First-principles data

1. NdS in Fm-3m, +2.4% uniaxial strain along [001]: SCAN volume 24.3 Å³ per atom [observed: unstrained NdS (Fm-3m): volume = 23.33 Å³/atom (diffraction)]